First-principles data

We ran PBEsol on Mg5Sc3 (space group I4/mmm) and found that its average DOS within approximately ±0.2 eV of the Fermi level is 0.917 states/eV per atom, its polycrystalline shear modulus in the Voigt-Reuss-Hill approximation is 26.42 GPa, its E_Hill is 67.07 GPa, its C11 is 103.3 GPa, its C12 is -2.55 GPa and its C13 is 44.22 GPa.

When In_Ge (next to 6 Cu and 3 Sc) in CuGeSc (space group P-62m, no. 189) (doped with 11.1% indium) is calculated with r2SCAN, the a-axis lattice constant is 6.522 Å, the c-axis lattice parameter is 4.002 Å, the average distance from the dopant site to its 9 nearest neighbors is 2.712 Å and the relative change in volume per atom is 1.754 %.

When Y substituting for La in CaLaPdCu (space group Amm2) (1 in 6) is calculated with PBEsol, the substitutional energy is -0.14 eV.

As measured, TiO2 (rutile, P42/mnm) has an electron affinity of 4 eV. We ran r2SCAN on the (001) face of rutile titanium dioxide (space group P42/mnm, no. 136) (5.9-Å-thick slab) and found that its electron affinity χ is 4.02 eV.

We ran r2SCAN on neutral V_Cd (site 2 of 2) in CaCd3O4 (space group P4/mmm, no. 123) (32-atom simulation cell, with respect to the elemental phases) and found that its defect formation enthalpy ΔH_f is 4.90 eV.

Experimentally, CuMoO4 (P-1) has a volume of 11.13 Å³/atom (diffraction). When copper molybdate-III is calculated with PET-OMat-S (machine-learned potential) (remark: not the ground state), the mean atomic volume is 11.8 Å³ per atom.

We ran PBEsol+DMFT on Se4V5 (space group I4/m, no. 87) and found that its maximum long-time d-shell magnetic moment in the paramagnetic phase is 0.384 μB, its max. instantaneous d moment is 1.939 μB and its quasiparticle mass renormalization is 1.423.

When AsGa2InN2 (space group Imm2, no. 44) is calculated with PET-OMat-S (machine-learned potential) (remark: without LO-TO splitting), the highest-frequency Γ mode without LO–TO splitting is 515 cm^-1.

We ran PBEsol on Cs2F5MoO (space group I4mm, no. 107) and found that its average electron effective mass is 4.91 m₀.

When Ir5Nb4 (space group I4/mmm, no. 139) is calculated with PBEsol+DMFT, the maximum long-time d-shell magnetic moment in the paramagnetic phase is 0.086 μB, the max. instantaneous d moment is 1.710 μB and the quasiparticle mass renormalization is 1.070.

We ran r2SCAN on a neutral Cu interstitial in CsBiO2 (space group C2/c) (32-atom cell) and found that its net magnetic moment of the simulation cell (spin only) is 1 μB and its largest atomic spin magnetic moment is 0.192 μB.

When ScZn2 (space group P63/mmc) is calculated with r2SCAN, the average DOS within approximately ±0.4 eV of the Fermi level is 0.746 states/eV per atom.

When InS2Te (space group R-3m, no. 166) is calculated with r²SCAN+D3(BJ)-ATM, the mean atomic volume is 25.2 Å³ per atom.

When the (111) face of FeGa6Y2 (space group Fm-3m, no. 225) (19.8-Å-thick slab) is calculated with PET-OMat-S (machine-learned potential), the surface formation energy is 0.98 J/m².

We ran HSE06 on a neutral Au vacancy (next to 1 Au, 4 Ca, 3 In and 3 Pd) in Ca2PdAu3In2 (space group P3m1) (32-atom cell, from the pure elements) (remark: doubtful: it includes the strain energy of another functional's geometry) and found that its defect formation enthalpy ΔH_f is 1.18 eV.

When the (100) face of Cd4MnS4Se (space group I-4, no. 82) (9.2-Å-thick slab) is calculated with MACE-MPA-0 (machine-learned potential), the surface formation energy is 0.55 J/m².